Calculated properties

1. orthorhombic CsAgCl2: r2SCAN+rVV10 bulk modulus 26 GPa
2. La2NiGaO6 (C2/m): r2SCAN+U bulk modulus 165 GPa
3. KBS4O14 (#9): DFT (r2SCAN) bulk modulus 12 GPa
4. WRhB (#63): DFT (r2SCAN) bulk modulus 314 GPa
5. Ti3TaFe (#12): DFT (r2SCAN) bulk modulus 135 GPa
6. Sr2SnO4 (#55): DFT (r2SCAN) bulk modulus 116 GPa [observed: Sr2SnO4 (I4/mmm): bulk modulus = 122 GPa (powder, synchrotron XRD in a diamond anvil cell)]
7. Cd2SiS4 (#121): r2SCAN+rVV10 bulk modulus 39 GPa
8. Sr2NiRh2 (#64): DFT (r2SCAN) bulk modulus 69 GPa
9. BaTaO3 (#221): DFT (r2SCAN) bulk modulus 196 GPa
10. YMoN3 (P21/m): DFT (r2SCAN) bulk modulus 133 GPa
11. Ca5Pd4Au (#123): DFT (r2SCAN) bulk modulus 60 GPa
12. Nb3W3Mo2 (Immm): DFT (r2SCAN) bulk modulus 254 GPa